Formula	Symmetry	System	measured	Functional	Remark	Result
Mg2GeSiN4	Pc	-	-	MACE-MPA-0 (machine-learned potential)	-	G_Hill 92.41 GPa; VRH Young's modulus 231.5 GPa; ν_H 0.252; polycrystalline longitudinal elastic wave velocity v_l 8.682 km s⁻¹; transverse acoustic velocity v_T in polycrystalline form 4.996 km s⁻¹; θ_D from elastic constants 731.5 K
InAlAsBi	No. 156	-	-	optB88-vdW	doubtful	G_Hill 20.62 GPa; VRH Young's modulus 53.22 GPa; C11 71.42 GPa; C12 34.04 GPa; C13 19.89 GPa; C33 91.30 GPa
PtAuIn2Ge2	No. 166	uniaxial strain ε = +1.6% along [11-20]	-	PBE	-	unit cell dimension c 23.74 Å; density ρ 9.623 g/cm^3; average nearest-neighbor distance 2.718 Å; min. In–1NN distance 2.754 Å; maximum distance from In to its first-shell neighbors 3.525 Å; average strain perpendicular to the loading direction -0.722 %
Pb2SSe	No. 12	-	-	mBJ	doubtful	CBM effective mass 0.20 mₑ
zinc-blende InAs	No. 216	-4.5% biaxial strain parallel to (001)	unstrained InAs (F-43m): volume = 27.79 Å³/atom (diffraction)	MACE-MPA-0 (machine-learned potential)	-	average volume per atom 29 A^3/atom
WMoCuAl5	P4/mmm	+1.6% biaxial strain in the (001) plane	-	LDA	-	average volume per atom 14 A^3/atom
Pb2HfTiO6	No. 160	-	-	PBEsol	-	bulk modulus 144 GPa
LaLuO3	No. 156	-	-	SevenNet-l3i5 (machine-learned potential)	-	min. optical phonon freq. at Γ (imag. as negative) 89.50 cm-1
LiCdCoF6	No. 163	non-spin-polarized	-	PBE	doubtful	energy relative to the ferromagnetically initialized state -74.76 meV per Co atom
MnAs2O6	No. 162	-	-	MS2	-	net magnetic moment μ 0.6 μB/atom
InGaN2	P-4m2	-	-	SevenNet-0 (machine-learned potential)	-	average volume per atom 14 A^3/atom
HfZrSe4	P-3m1	+2.25% biaxial strain in the (0001) plane	-	PET-OMat-S+D3(BJ) (machine-learned potential)	-	average volume per atom 25 A^3/atom
Rb2Sr2Cl3I3	No. 47	-	-	rev-vdW-DF2	-	calculated band gap 3.3 eV
TiRuAl2	Fm-3m	at 4.5 GPa	-	CHGNet 0.3.0 (machine-learned potential)	-	average volume per atom 14 A^3/atom
LiAuO	No. 70	under uniaxial strain of -2.25% in the [100] direction, other dimensions fixed	-	PBE	-	average nearest-neighbor distance 1.986 Å; min. Au–1NN distance 2.086 Å; maximum distance from Au to its first-shell neighbors 2.086 Å
Pb3Se2Te	P-3m1	-	-	MACE-MPA-0 (machine-learned potential)	-	average volume per atom 32 A^3/atom
CoNi2WO6	No. 146	-	-	SevenNet-l3i5 (machine-learned potential)	-	min. optical phonon freq. at Γ (imag. as negative) 92.22 cm-1
MnAl2F9	No. 63	-	-	PBE+U	-	maximum atom-resolved spin moment 3.800 Bohr magnetons
Ga2AlN3	No. 15	-	-	PBEsol	-	orientationally averaged effective hole mass (harmonic average) 0.634 mₑ
La2NiSi6	Amm2	-	-	PET-OMat-S (machine-learned potential)	-	average volume per atom 20 A^3/atom
HgZnGaSb2	No. 10	-	-	PBE	-	average of the 5 shortest interatomic distances from the Sb site 2.959 Å
HfSi2C3	P3m1	-	-	SevenNet-l3i5 (machine-learned potential)	-	C11 291.8 GPa; C12 116.4 GPa; C13 64.32 GPa; C33 269.3 GPa; C44 -40.91 GPa
Ba2FeSnO6	No. 123	under uniaxial strain of -2.25% in the [001] direction, other dimensions fixed	-	PBEsol	-	net magnetic moment μ 0.4 μB/atom
Ga5P2As3	No. 119	uniaxial strain ε = +1% along [100]	-	vdW-DF-C09	-	orientationally averaged effective hole mass (harmonic average) 0.102 mₑ